First-principles data

When a Sc<sub>Zn</sub> center in zinc-blende ZnS (1 of 27 replaced) is calculated with r²SCAN+D3(BJ)-ATM (remark: doubtful), the substitution energy is -0.51 eV. When an Ag<sub>Ti</sub> center in L12 TiAl<sub>3</sub> [Pm-3m] (1 of 8 replaced) is calculated with GGA-PBEsol, the density of states within about 0.4 eV of the Fermi level is 0.499 states/eV per atom. We ran rMS-RPBEl on a (001) slab of YAu<sub>4</sub> [C2/m] (slab thickness = 9.4 Å) and found that its work function is 4.65 eV. We ran r²SCAN+rVV10 on Br substituting for O in CuO [P42/mmc] (1 in 16) and found that its substitution energy is 2.73 eV. We ran MACE-MPA-0 (machine-learned potential) on In<sub>6</sub>AsSb<sub>5</sub> [Amm2] (remark: doubtful: it relaxed to a cell whose proportions differ from the given one's by over 8%) and found that its formation energy is -0.01 eV/atom. We ran r²SCAN on YAlCO [P63mc] and found that its lattice constant a is 3.439 Å and its lattice constant c is 10.45 Å. When a sheet of ZrSn2SSe5 [Cm] (1 layer) is calculated with HSE06+D3, the cleavage energy is 0.21 J/m2. When a (001) slab of YAu<sub>2</sub> [I4/mmm] (slab thickness = 8.9 Å) is calculated with HSEsol (remark: doubtful: it includes the strain energy of another functional's geometry), the surface energy is 1.59 J/m2. When a B<sub>C</sub> center (next to 3 Nb and 3 Zr) in ZrNb<sub>3</sub>Al<sub>2</sub>C<sub>2</sub> [P3m1] (1 of 8 replaced) is calculated with r²SCAN, the density of states within about 0.4 eV of the Fermi level is 0.343 states/eV per atom. We ran TM on the (11-20) surface of RbNaTlBi [R3m] (7.9 Å film) (remark: doubtful: it includes the strain energy of another functional's geometry) and found that its surface energy is 0.28 J/m2. We ran GGA-PBEsol on a (100) slab of Ag<sub>2</sub>CuPS<sub>4</sub> [I-4] (slab thickness = 5.5 Å) and found that its electron affinity is 3.72 eV. When NbIr2Rh [P4/mmm] is calculated with GGA-PBEsol, the elastic constant C33 is 517.1 GPa, the elastic constant C44 is 246.1 GPa and the Poisson's ratio (Hill average) is 0.242. We ran r²SCAN on a Si<sub>i</sub><sup>0</sup> center in Zr<sub>2</sub>Pt<sub>3</sub>PdSi<sub>4</sub> [P-4m2] (40 atoms/cell) and found that its density of states within about 0.4 eV of the Fermi level is 0.389 states/eV per atom. We ran HSE on a V<sub>Mg</sub><sup>0</sup> center in Mg<sub>4</sub>HfSnO<sub>8</sub> [F-43m] (28 atoms/cell) and found that its mean outward shift of the defect site's first shell of neighbours is 0.238 Å and its largest shift of a host atom is 0.357 Å. When BaAgF6 [R-3m] is calculated with SevenNet-0 (machine-learned potential) (remark: without LO-TO splitting), the highest zone-center phonon is 429 cm-1. When a (10-10) slab of SrTe [P6<sub>3</sub>/mmc] (slab thickness = 15.9 Å) is calculated with HSE, the electron affinity is 3.07 eV. When SrTe (Fm-3m) is measured, the electron affinity is 2.4 eV (temperature dependence of conductivity and thermionic emission). We ran DFT-LDA on Ce<sub>2</sub>Si<sub>7</sub> [Cmmm] and found that its density of states within about 0.4 eV of the Fermi level is 1.057 states/eV per atom. We ran r²SCAN+rVV10+SOC on vanadium at the tantalum position in TaNb<sub>2</sub>AlB<sub>8</sub> [P6/mmm] (1 of 4 replaced) and found that its density of states within about 0.4 eV of the Fermi level is 0.258 states/eV per atom. When a Ge<sub>Al</sub> center (next to 4 Pt) in Pt<sub>2</sub>CuAl<sub>3</sub> [P-4m2] (1 of 12 replaced) is calculated with optPBE-vdW (remark: doubtful: it includes the strain energy of another functional's geometry), the substitution energy is 0.97 eV. We ran r²SCAN on an O<sub>N</sub> center (site 2 of 4) in Hf<sub>3</sub>Zr<sub>5</sub>N<sub>8</sub> [P-1] (1 of 16 replaced) and found that its substitution energy is -1.23 eV. When a freestanding sheet of SiBiTe<sub>3</sub> [P-31m] (2 monolayers) is calculated with TASK, the ionization potential is 5.23 eV. When IrRhNi<sub>2</sub> [P4mm] is calculated with GGA-PBEsol, the density of states within about 0.4 eV of the Fermi level is 1.564 states/eV per atom, the spin polarisation near the Fermi level is -7.35 % and the largest spin moment on one atom is 0.270 μB. We ran vdW-DF2 on a Mg<sub>Ga</sub> center in InGaZnO<sub>4</sub> [R3m] (1 of 4 replaced) (remark: doubtful: it includes the strain energy of another functional's geometry) and found that its substitution energy is -1.03 eV. When a (001) slab of Nb<sub>2</sub>V<sub>2</sub>C<sub>3</sub> [C2/m] (slab thickness = 14.9 Å) is calculated with HSE, the calculated band gap is 0.00 eV.